{"formula": "SnGe2SiO8", "sg": "Immm", "case": "+4.5% uniaxial strain along [001]", "xc": "SevenNet-0 (machine-learned potential)", "mean atomic volume [Å³ per atom]": 10.4}
{"formula": "strontium yttrium iridium carbide SrYIr4C4", "sg": "F222", "case": "at 8 GPa", "xc": "GGA-PBEsol", "mean atomic volume [Å³ per atom]": 13.6}
{"formula": "Ni6BSi2", "sg": "P-62m", "xc": "PET-MAD-S 1.6 (machine-learned potential)", "mean atomic volume [Å³ per atom]": 10.0, "lab value": "volume = 10.38 Å³/atom (diffraction)"}
{"formula": "cubic zirconium(III) nitride", "xc": "r²SCAN", "mean atomic volume [Å³ per atom]": 12.1, "lab value": "volume = 11.99 Å³/atom (diffraction)"}
{"formula": "Zr3GeO8", "sg": "P2/m", "xc": "MACE-MPA-0 (machine-learned potential)", "mean atomic volume [Å³ per atom]": 12.4, "lab value": "Zr3GeO8 (I-42m): volume = 10.91 Å³/atom (diffraction)"}
{"formula": "dhcp palladium", "xc": "GGA-PBEsol", "mean atomic volume [Å³ per atom]": 14.6, "lab value": "Pd (Fm-3m): volume = 14.71 Å³/atom (diffraction)"}
{"formula": "Hg3S2Se", "sg": "C2", "case": "+2% biaxial strain in the (001) plane", "xc": "PET-OMAD-S+D3(BJ) (machine-learned potential)", "mean atomic volume [Å³ per atom]": 22.7}
{"formula": "molybdenum niobium tungsten carbide MoNbWC3", "sg": "P3m1", "xc": "r²SCAN", "mean atomic volume [Å³ per atom]": 10.7}
{"formula": "rubidium sodium lithium sulfide Rb3NaLi4S4", "sg": "P-43m", "xc": "PET-OMAD-S+D3(BJ) (machine-learned potential)", "mean atomic volume [Å³ per atom]": 24.8}
{"formula": "ordered HgS0.5Se0.5", "sg": "P1", "xc": "GGA-PBEsol", "mean atomic volume [Å³ per atom]": 27.2}
{"formula": "RuAl2 intermetallic", "sg": "P-3m1", "xc": "rVV10", "mean atomic volume [Å³ per atom]": 15.2}
{"formula": "B20 CoGe", "sg": "P213", "xc": "PET-MAD-S 1.6 (machine-learned potential)", "mean atomic volume [Å³ per atom]": 11.9}
{"formula": "half-Heusler NiMnSb", "sg": "F-43m", "xc": "CHGNet 0.3.0 (machine-learned potential)", "mean atomic volume [Å³ per atom]": 17.3, "lab value": "volume = 17.23 Å³/atom (diffraction)"}
{"formula": "zirconium diphosphide (ZrP2)", "sg": "Pnma", "case": "+1% uniaxial strain along [010]", "xc": "GGA-PBE", "mean atomic volume [Å³ per atom]": 16.9, "lab value": "unstrained ZrP2 (Pnma): volume = 16.69 Å³/atom (diffraction)"}
{"formula": "orthorhombic perovskite potassium metaniobate", "case": "+1% uniaxial strain along [100]", "xc": "GGA-PBE", "mean atomic volume [Å³ per atom]": 13.5, "lab value": "unstrained KNbO3 (Amm2): volume = 12.94 Å³/atom (diffraction)"}
{"formula": "ordered Ta0.25Nb0.75P", "sg": "Pm", "case": "+0.5% uniaxial strain along [001]", "xc": "PET-OMAD-S (machine-learned potential)", "mean atomic volume [Å³ per atom]": 16.5}
{"formula": "BiSbTe4", "sg": "P-6m2", "xc": "PBE+D3(BJ)", "mean atomic volume [Å³ per atom]": 31.0}
{"formula": "Ba2TiVS6", "sg": "P-3m1", "case": "+1.5% uniaxial strain along [11-20]", "xc": "PET-OMAD-S (machine-learned potential)", "mean atomic volume [Å³ per atom]": 21.5}
{"formula": "B2NP", "sg": "P-6m2", "case": "at 1.5 GPa", "xc": "PBE+D3", "mean atomic volume [Å³ per atom]": 12.0}
{"formula": "ordered W0.8Mo0.2C", "sg": "Cm", "xc": "r²SCAN", "mean atomic volume [Å³ per atom]": 10.4}
{"formula": "Cr4CN3", "sg": "Cmmm", "xc": "GGA-PBEsol", "mean atomic volume [Å³ per atom]": 8.3}
{"formula": "GaBNP", "sg": "P-6m2", "case": "-1% biaxial strain in the (0001) plane", "xc": "PBE+D3(BJ)", "mean atomic volume [Å³ per atom]": 15.2}
{"formula": "potassium tantalum niobium oxide K2TaNbO6", "sg": "P4/mmm", "xc": "DFT-LDA", "mean atomic volume [Å³ per atom]": 12.4}
{"formula": "Hf4ZrC2N3", "sg": "Imm2", "case": "+3% biaxial strain in the (001) plane", "xc": "PET-OMat-S (machine-learned potential)", "mean atomic volume [Å³ per atom]": 12.6}